KNbB<sub>2</sub>O<sub>6</sub> (#31) / HSE06 / calculated energy gap 4.93 eV
AgBiSe2 (P63mc) / HSE06 / calculated energy gap 0.82 eV; vs measured: AgBiSe2 (P-3m1): band gap 0.6 eV (at an unstated temperature)